Measurements on CsCuZrS3 (Cmcm) find a band gap of 1.42 eV (diffuse reflectance). CsCuZrS3 [Cmcm] was studied in r2SCAN+D3, where its computed smallest valence-to-conduction band separation at the same k-point equals 0.86 eV.
Measurements on HgCl2 (Pnma) find a band gap of 4.4 eV. HgCl2 [Pnma] was studied in r2SCANh, where its computed E_gap equals 4.06 eV.
In the lab, V2O5 (Pmmn) shows a = 11.51, c = 4.37 Å (single crystal, on the paper's own axes). Within r2SCANh, alpha-V2O5 [Pmmn] is found to have a lattice parameter a of 3.536 Å, a b-axis lattice constant of 11.439 Å and a c of 4.403 Å.
Within rVV10, LaTi2Al20 [Fd-3m] is found to have a ΔHf of -0.24 eV atom⁻¹.
In experiments on AlP (F-43m), the band gap is 2.5 eV (300 K). cubic AlP (geometry optimized with r2SCAN) was studied in r2SCAN with independent particles and G0W0's gap, where absorption reaches 1 per μm (remark: by direct transitions alone, 1.86 eV above the indirect gap), where its computed Eg^opt equals 4.51 eV.
In experiments on SrFe2As2 (I4/mmm), the ordered moment is 0.94 μB (for Fe). Within PBE0, SrFe2As2 [I4/mmm] is found to have a local spin moment on Fe of 3.24 Bohr magnetons.
Within r2SCAN+rVV10, H-phase Ti2AlN is found to have a C33 of 316 GPa, a C44 of 140 GPa and a C66 of 135 GPa.
Experimentally, LiPd2Ge (Fm-3m) has a Debye temperature of 244 K (from the heat capacity's T³ term, on a polycrystal). Heusler LiPd2Ge was studied in BEEF-vdW, where its longitudinal sound velocity equals 4.25 km/s, its transverse sound velocity equals 1.92 km/s and its Debye temperature (ΘD) equals 255 K.